Simulation summary

With PySCF (B3LYP, small basis), we obtain for B(CF<sub>3</sub>)Cl<sub>2</sub> reacting at 200°C a saddle-point energy on oxide of 0.21 eV, an oxide-surface reaction energy of -0.55 eV and a log10 of the selectivity ratio in favor of oxide of -2.79.
With a learned potential, harmonic, on a structure that the potential relaxed and DFT didn't, we obtain for Ca<sub>2</sub>SiO<sub>4</sub> [P2<sub>1</sub>/c] a wavenumber of the lowest-lying q = 0 optical phonon computed with an ML potential (negative for an unstable mode) of 12 cm⁻¹, a MLIP highest zone-center phonon frequency without the non-analytical correction of 1073 cm⁻¹, a lowest vibrational wavenumber among modes that double the unit cell (machine-learned force field, negative when imaginary) of 32 cm⁻¹, an imaginary soft-mode frequency from an ML potential (most negative value, 0 if none) of 0 cm⁻¹, a MLIP maximum phonon frequency of 1090 cm⁻¹ and a mean phonon frequency ⟨ω⟩ (MLIP) of 413 cm⁻¹.
With VASP (PBEsol), we obtain for a GaAs-based mixed crystal with 40% GaP and dopant densities of 10^18 beryllium and 10^18 nitrogen atoms per cm³, grown with anion share 0.7 at 600 °C a log10 p (cm^-3) of 17.92 and a chemical potential excess over saturation of 0.769 eV.
With HSE06 hybrid DFT, we obtain for Pt2O3Cl2 [I41] a calculated energy gap of 2.17 eV.
With r2SCAN meta-GGA, we obtain for the (111) surface of Au2ZrAl [Fm-3m] a surface energy per unit area of 1.25 J/m².
With r²SCAN+rVV10, we obtain for LuAsSe [P4/nmm] a magnetic moment per atom of 0.00 μ_B/atom.
Calculations on MoO<sub>3</sub> [R3c] with G0W0@r²SCAN yield a one-shot GW band gap of 4.03 eV. Experiment gives MoO3 (orthorhombic layered, Pnma) a band gap of 3.0 eV.
Calculations on CuAlSeS [I212121] with r²SCAN+rVV10 yield a density of 4.25 g/cm3, a signed distance to the hull of all other phases (positive above) of 8 meV atom⁻¹ and an E<sub>coh</sub> of 4.26 eV/atom.
With r2SCAN meta-GGA, we obtain for Li3MgAlTe2S2 [Pnma] an E<sub>f</sub> of -1.21 eV/atom.
Calculations on the (10-10) surface plane of SnIrZr [P-62m] with r2SCAN meta-GGA yield a surface energy per unit area of 1.71 J/m².
Calculations on Sr3Cu2As2F2 [R-3m] with r2SCAN meta-GGA yield a density of 5.22 g/cm3, a signed distance to the hull of all other phases (positive above) of 36 meV atom⁻¹ and an E<sub>coh</sub> of 4.30 eV/atom.
Calculations on Si-face 3C-SiC(111) terminated with 2/3 F and 1/3 Br under +2.5% strain with DFT (PBEsol) (remark: counted from the hydrogen-terminated face) yield a Δ(surface stress) of -0.544 N/m.
Calculations on the (001) surface plane of PbFCl-type SrClF with r²SCAN+rVV10 yield a valence band maximum below the vacuum level of 8.07 eV.
Calculations on HfOS [P2<sub>1</sub>3] (start: r²SCAN) with GW (G0W0@r²SCAN) yield a calculated energy gap of 4.33 eV.
With r2SCAN meta-GGA, we obtain for ScLuLa<sub>2</sub>O<sub>6</sub> [R3] an E<sub>f</sub> of -3.78 eV/atom.
With r2SCAN meta-GGA, we obtain for Si: silicon with 3 C, 1 O and 1 H added, in charge state −1, structure 714855 an energy referenced to the starting point of -2.58 eV.
With HSE06 hybrid DFT, we obtain for AuRbCl<sub>3</sub> [C2/m] an average volume per atom of 32.8 A^3/atom.
With r²SCAN+rVV10, we obtain for AuIrLa<sub>2</sub> [Fm-3m] an E<sub>f</sub> of -0.73 eV/atom.
With r2SCAN meta-GGA, we obtain for the (001) surface plane of Re<sub>2</sub>BaP<sub>2</sub> [I4/mmm] a surface energy per unit area of 0.73 J/m².
Calculations on HgCdO2 [C2/m] with r²SCAN+rVV10 yield an average volume per atom of 15.0 A^3/atom. As measured, it has a volume of 15.04 Å³/atom (diffraction).
Calculations on the (10-12) surface plane of CuSrSb [P6<sub>3</sub>/mmc] with r2SCAN meta-GGA yield a surface energy per unit area of 0.75 J/m².
With VASP (PBEsol), we obtain for Na-doped SnS (10^17.6 cm⁻³) grown at 250 °C with an anion share of 1 a log10 p (cm^-3) of 18.68 and a chemical potential excess over saturation of -0.411 eV.
With r²SCAN+rVV10, we obtain for the (10-12) surface plane of PdBaAs [P6<sub>3</sub>/mmc] an electron work function of 3.51 eV.
With HSE06 hybrid DFT, we obtain for SnLi<sub>4</sub>S<sub>4</sub> [I222] a calculated minimum direct band gap of 2.69 eV. When SnLi4S4 (orthorhombic, Pnma) is measured, the band gap is 3.54 eV.